Calculated properties

CdPd15Th4 (P4/mmm, No. 123) by HSE06 => calculated E_gap 0.00 eV
GaNbZr (I4/mmm, No. 139) by r2SCAN => ρ 7.44 g/cm^3, energy above the convex hull of competing phases -2 meV per atom, atomisation energy per atom 5.50 eV atom⁻¹, DOS at E_F 0.86 per eV per atom
(211) Ca3Ge13Rh4 surface (Pm-3n, No. 223) by r2SCAN => work function φ 3.98 eV
Au2RhSn (P4/mmm, No. 123) by r2SCAN => mean atomic volume 17.2 Å^3/atom
AlBe4Ni (F-43m, No. 216) by r2SCAN => shear modulus 152 GPa, Young's modulus E 340 GPa
Ba2OTe (P4/nmm, No. 129) by r2SCAN+rVV10 => formation energy from the elements -2.52 eV atom⁻¹
(101) Al2CTe surface (I-42d, No. 122) by r2SCAN+rVV10 => E_vac − E_VBM 4.69 eV
Zr6Co23 (Fm-3m) by r2SCAN => shear modulus 88 GPa, Young's modulus E 226 GPa
Mg3Se2S (Cc) by HSE06 => calculated E_gap 3.81 eV
B10F12 (I41/a, No. 88) by diffusion Monte Carlo on cohesion (with LDA's fixed nodes) => DMC cohesive energy 5.23 eV atom⁻¹
RhTi5 (Cmcm, No. 63) by r2SCAN => mean atomic volume 16.8 Å^3/atom
CaMg2Bi2 (P-3m1) by r2SCAN => mean atomic volume 30.0 Å^3/atom [experiment: volume 29.76 Å³/atom (diffraction)]